Computed values

| Formula | Symmetry | Case | Theory | Volume [Å³/atom] | experiment |
|---|---|---|---|---|---|
| NbMoSe3S | P3m1 | -3% biaxial strain in the (0001) plane | rev-vdW-DF2 | 19.9 | - |
| Sb2Se2Te | R3m | - | PBE+D3(BJ) | 27.9 | volume = 28.79 Å³/atom (diffraction) |
| AgBGe | P63/mmc | - | LDA | 14.4 | - |
| SnSiO4 | P-3m1 | - | SevenNet-l3i5 (machine-learned potential) | 22.3 | - |